## SnSi11 (#8), neutral V(Si) defect (site 9 of 11), silicon-rich, 36 atoms/cell
DFT (r2SCAN) results
energy of formation: 3.77 eV

## Ca2NI (R-3m), (11-20) surface, 3.8 Å film
RPBE results
calculated minimum vertical band gap: 1.300 eV

## ZrGa2-type TiAl2
DFT (PBEsol) results
cell length a: 3.900 angstrom
b-axis length: 12.05 angstrom
c lattice constant: 3.972 angstrom
theoretical density: 3.622 g/cc
mean nearest-neighbour (NN) spacing: 2.710 angstrom
minimum interatomic distance: 2.695 angstrom
measured: a = 3.959, b = 12.094, c = 4.032 Å (diffraction, on the paper's own axes); TiAl2 (I41/amd): density 3.512 g/cm³ (X-ray density)

## Sc5AlN6 (#12), C(N) defect (next to 6 Sc), 1 out of 12
DFT (PBE) results
cell length a: 16.42 angstrom
b-axis length: 3.154 angstrom
c lattice constant: 5.479 angstrom
average distance from the dopant site to its 6 nearest neighbors: 2.267 angstrom
change in cell volume per atom: 0.940 %

## PbSi4C5 (I-4), neutral C vacancy (4-fold site), 30-atom cell
DFT (r2SCAN) results
calculated width of the largest electronic gap close to EF: 1.195 eV

## SiS2 (#137), 2D form, 4 layers thick
HSE06@PBE results
valence band maximum below the vacuum level: 6.26 eV

## Ta3NbSi4C8 (#156)
DFT (PBE) results
ΔHf: -0.02 eV atom⁻¹

## Fe4AlGaO8 (#216)
rSCAN results
mean density of states in a window of roughly ±0.4 eV centred on EF: 0.349 states/eV per atom
near-EF spin polarization: -100 %
max. atomic spin moment ms: 3.918 μB

## Te2MoO9 (#65)
PET-OMAD-S (machine-learned potential) results
atomic volume: 14.5 Å³/atom

## GaAl5 (#12)
DFT (r2SCAN) results
mean density of states in a window of roughly ±0.2 eV centred on EF: 0.379 states/eV per atom

## B2 RuAl (#221), neutral V(Ru) defect, ruthenium-rich, 32 atoms/cell
SevenNet-l3i5 (machine-learned potential) results
energy of formation: 1.05 eV

## Ru2Ir (#71), (100) facet, 5.4-Å-thick slab
MACE-MPA-0 (machine-learned potential) results
surface energy: 2.96 J/m2

## cubic GaSb
DFT (PBE) results
B0: 46 GPa
measured: bulk modulus 57 GPa (zincblende)

## LiO4I (#88), 2D form, 4 layers thick
HSE06@PBE results
calculated VBM–CBM gap: 3.75 eV

## PtPd3SiGe3 (#6)
DFT (PBE) results
mean density of states in a window of roughly ±0.4 eV centred on EF: 0.290 states/eV per atom

## matlockite (PbFCl), neutral Pb(i) defect, supercell of 24 atoms
DFT (LDA) results
calculated width of the largest electronic gap close to EF: 0.979 eV
measured: undoped PbFCl (P4/nmm): band gap 5.2 eV (single crystal, reflection spectroscopy)

## In4AlN2Sb3 (#160), (11-20) facet, 6.2-Å-thick slab
DFT (PBE) results
conduction band minimum below the vacuum level: 4.52 eV

## MgZnO2 (#156), (11-20) facet, 8.2-Å-thick slab
PBE+D3 results
remark: doubtful: it includes the strain energy of another functional's geometry
surface energy: 1.57 J/m2

## W3MoS8 (#8), 2D form, 2 layers thick
PBE+D3(BJ) results
remark: doubtful
electron effective mass m*: 1.06 m_e

## BiSbSe3 (#160)
MACE-MPA-0+D3(BJ) (machine-learned potential) results
B0: 36 GPa

## CoNi2PdGe2Si2 (Pm)
DFT (PBE) results
mean density of states in a window of roughly ±0.4 eV centred on EF: 0.344 states/eV per atom
mixing energy relative to CoNi3Ge2Si2 and CoPd3Ge2Si2 in the Pm structure: 14.23 meV per atom

## TiO2(B) (#12), (001) facet, 6.3-Å-thick slab
PET-MAD-S 1.6+D3(BJ) (machine-learned potential) results
surface energy: 0.75 J/m2
measured: TiO2 (rutile, P42/mnm): mean surface energy 2.2 J/m² (calorimetry)

## HfZrS3Se (#156), neutral V(S) defect (site 2 of 3), supercell of 24 atoms
PBE+D3(BJ) results
remark: doubtful: the moment doesn't fit the electron count, so bands are partly filled on this k-mesh
total spin moment per cell: 1.11 μB
max. atomic spin moment ms: 0.152 μB

## In2GaAlN4 (#156), Si(Al) defect, 1 out of 4
SevenNet-0 (machine-learned potential) results
substitution energy: 0.77 eV

## alpha-cristobalite SiO2 (P43212), (100) surface, 7.6 Å film
LAK results
conduction band minimum below the vacuum level: 2.14 eV
measured: SiO2 (phase not stated): electron affinity 0.9 eV

## half-Heusler ScAuSn (#216)
DFT (LDA) results
calculated energy separation between the highest filled and lowest empty states: 0.180 eV

## FeCoB2 (#11), Mn(Fe) defect, 25% Mn-doped
DFT (PBEsol) results
cell length a: 3.931 angstrom
b-axis length: 3.004 angstrom
c lattice constant: 5.198 angstrom
average distance from the dopant site to its 7 nearest neighbors: 2.126 angstrom
change in cell volume per atom: 0.603 %

## LiLaBi2 (#129), (100) facet, 9.1-Å-thick slab
PBEsol+D3(BJ) results
work function: 3.78 eV

## Al2AsSb (#160), (11-20) facet, 8.5-Å-thick slab
PBEsol+D3(BJ) results
conduction band minimum below the vacuum level: 4.22 eV

## Ga2Al2Sb3As (#6)
DFT (PBE) results
mean interatomic distance between antimony and its 4 nearest neighbouring atoms: 2.670 angstrom
mean interatomic distance between arsenic and its 4 nearest neighbouring atoms: 2.553 angstrom

## NiAs-type CrTe (#194), I(Te) defect, 16.7% I-doped
DFT (LDA) results
mean density of states in a window of roughly ±0.4 eV centred on EF: 0.780 states/eV per atom
near-EF spin polarization: 27.21 %
total spin moment per cell: 20.93 μB
max. atomic spin moment ms: 3.229 μB

## GaAl4P4As (Cm)
DFT (LDA) results
directionally averaged hole effective mass (harmonic mean): 0.286 m_e